{"formula": "Cd5SSe2Te2", "sg": "#160", "case": "+0.5% strain applied along the [0001] axis", "xc": "PBE+D3", "remark": "doubtful: the gap is so narrow that the bands may be crossed or inverted", "theoretical lowest direct bandgap [eV]": 0.106}
{"formula": "La2O2Te", "sg": "I4/mmm", "case": "+2% biaxial strain in the (001) plane", "xc": "GW (G₀W₀@PBEsol)", "theoretical energy band gap [eV]": 3.1}
{"formula": "YSc2Al3N6", "sg": "#12", "case": "-1% isotropic strain within the (001) plane", "xc": "r2SCAN meta-GGA", "CBM effective mass [m_e]": 0.38}
{"formula": "PdNi4", "sg": "#166", "case": "non-spin-polarized", "xc": "GGA-PBEsol", "remark": "doubtful", "unit-cell parameter c [Å]": 30.28}
{"formula": "BP", "sg": "F-43m", "case": "on the lattice of BAs", "xc": "PW91", "CBM effective mass [m_e]": 0.32, "experiment": "unstrained BP (zincblende, F-43m): electron mass 0.67 m_e (300 K)"}
{"formula": "CsSnI2Br perovskite", "sg": "#123", "case": "+1.5% strain along [100], no Poisson relaxation", "xc": "GGA-PBEsol", "remark": "without LO-TO splitting", "ω_max(Γ) [1/cm]": 47}
{"formula": "S (sulfur)", "sg": "#154", "case": "+1.5% isotropic strain within the (0001) plane", "xc": "PET-OMAD-S+D3(BJ) (machine-learned potential)", "remark": "without LO-TO splitting", "ω_max(Γ) [1/cm]": 490, "experiment": "unstrained S (orthorhombic (rhombic), Fddd): highest zone-centre phonon 473 cm⁻¹ (polycrystal, 300 K, Raman-active Ag internal mode, Raman scattering)"}
{"formula": "BaAg2ZrTe4", "sg": "#35", "xc": "MACE-MPA-0 (machine-learned potential)", "average volume per atom [Å^3/atom]": 36}
{"formula": "Sn2ZnF6", "sg": "#71", "xc": "HSE06@PBE", "theoretical lowest direct bandgap [eV]": 4.567}
{"formula": "YGa2Al3N6", "sg": "#156", "xc": "PBE+SOC", "CBM effective mass [m_e]": 0.25}
{"formula": "Ba3Ir2CoO9", "sg": "#194", "xc": "PBE+U", "lattice parameter a [Å]": 5.788, "unit-cell parameter c [Å]": 14.25, "experiment": "a = 5.764, c = 14.295 Å (6-layer polytype, 295 K, synchrotron powder XRD)"}
{"formula": "Cu2InGaO4", "sg": "#164", "xc": "GGA-PBE", "lattice parameter a [Å]": 3.186, "unit-cell parameter c [Å]": 11.64, "density [g cm⁻³]": 6.092, "average nearest-neighbour interatomic distance [Å]": 1.922}
{"formula": "Ga5AlN4P2", "sg": "#156", "case": "-1.5% isotropic strain within the (0001) plane", "xc": "GGA-PBEsol", "density of states N(E) averaged over approximately EF ± 0.4 eV [states/eV per atom]": 0.077}
{"formula": "TaW2MoP4", "sg": "#25", "case": "+1% strain applied along the [100] axis", "xc": "GGA-PBE", "density of states N(E) averaged over approximately EF ± 0.2 eV [states/eV per atom]": 0.403, "energy relative to the unstrained structure [meV/atom]": 1.155, "applied uniaxial stress (σ > 0 for tension) [GPa]": 2.680}
{"formula": "SiS2-type beryllium chloride", "case": "+4.5% strain along [001], no Poisson relaxation", "xc": "TPSS", "theoretical lowest direct bandgap [eV]": 7.101}
{"formula": "GaAlAs2", "sg": "#156", "case": "-0.8% isotropic strain within the (0001) plane", "xc": "mBJ", "theoretical energy band gap [eV]": 1.7}
{"formula": "SiC (silicon carbide)", "sg": "#51", "xc": "GFN1-xTB (tight binding)", "remark": "doubtful: it relaxed to a cell whose proportions differ from the given one's by over 8%", "density of states N(E) averaged over approximately EF ± 0.2 eV [states/eV per atom]": 0.166, "mean Fermi speed [10⁵ m/s]": 7.225}
{"formula": "TaMoS4", "case": "two-dimensional (2D) nanosheet", "xc": "GGA-PBEsol", "density of states N(E) averaged over approximately EF ± 0.2 eV [states/eV per atom]": 0.435}
{"formula": "In2GaPAs2", "sg": "#44", "case": "+1.5% isotropic strain within the (100) plane", "xc": "MACE-MPA-0 (machine-learned potential)", "remark": "without LO-TO splitting", "ω_max(Γ) [1/cm]": 301}
{"formula": "Pt2SnTe6", "sg": "#164", "case": "-1% strain applied along the [1-100] axis", "xc": "PBE+D3(BJ)", "average volume per atom [Å^3/atom]": 26}
{"formula": "Al4Sb3As", "sg": "P-43m", "xc": "GGA-PBEsol", "CBM effective mass [m_e]": 0.17}
{"formula": "GaTaCGe", "sg": "#156", "xc": "GGA-PBE", "density of states N(E) averaged over approximately EF ± 0.2 eV [states/eV per atom]": 0.422}
{"formula": "Ba2ZrTiO6", "sg": "Fm-3m", "case": "+0.5% uniaxial strain along [110]", "xc": "GGA-PBE", "hole effective mass (harmonic mean over directions) [m_e]": 1.197, "energy relative to the unstrained structure [meV/atom]": 0.274, "applied uniaxial stress (σ > 0 for tension) [GPa]": 1.258}
{"formula": "InAlGa2N3P", "sg": "#6", "case": "-2% isotropic strain within the (001) plane", "xc": "RPBE", "energy relative to the unstrained structure [meV/atom]": 9.421, "half-trace of the in-plane stress tensor (compression negative) [GPa]": -5.045}